First-principles data

graphite (C) (P63/mmc), biaxially strained by +2% in the (0001) plane
functional: rev-vdW-DF2
E_strain: 25.19 meV/atom
average in-plane stress (tensile positive): 22.51 GPa

ordered Mg0.5Zn0.5O (P3m1), +1.6% axial strain along [0001] at fixed cross-section
functional: PBE
effective mass of electrons: 0.25 m_e

ordered Ta0.5Nb0.5As (Imm2), under biaxial strain of +2.4% in the (100) plane, other dimensions fixed
functional: r2SCAN
nearest-neighbor distance averaged over all atoms: 2.661 Å
min. As–1NN distance: 2.658 Å
d_max from As to its first coordination shell: 2.665 Å

Au3InSb (P2/m)
functional: PBEsol
lattice constant a: 5.875 Å
b-axis lattice constant: 4.802 Å
c-axis length: 7.652 Å
ρ_calc: 12.74 g/cm³
nearest-neighbor distance averaged over all atoms: 2.772 Å
lattice parameter β (conventional cell): 92.21 °

KHgAs3O6 (R3)
functional: LDA
E_f: -1.27 eV per atom

zinc-blende GaP (F-43m)
functional: HSEsol
calculated minimum direct band gap: 2.757 eV
experimental value: smallest direct gap = 2.76 eV (E0 transition)

ScAlO3 (R3c)
functional: r²SCAN+D3(BJ)-ATM
Debye temperature from elastic constants: 808.3 K

NbTe4 (P4/mcc)
functional: r2SCAN
remark: doubtful: it includes the strain energy of another functional's geometry
E_f: -0.36 eV per atom

ordered Hf0.25Zr0.75O2 (P-4m2)
functional: AM05
remark: doubtful
direction-averaged hole mass m_h (harmonic mean): 1.628 m_e

Ge4SSe2Te (Pm)
functional: LDA
E_f: -0.17 eV per atom

SnSi11 (C222), biaxially strained by +0.8% in the (001) plane
functional: GFN1-xTB (tight binding)
atomic volume: 17.4 Å^3/atom

trigonal Se (P3221), -1.2% biaxial strain in the (0001) plane
functional: r²SCAN+rVV10
remark: without LO-TO splitting
highest phonon wavenumber at q = 0 (without LO–TO splitting): 226 cm⁻¹
experimental value: unstrained Se (trigonal, P3121): highest zone-centre phonon = 233 cm⁻¹ (vibrational spectroscopy)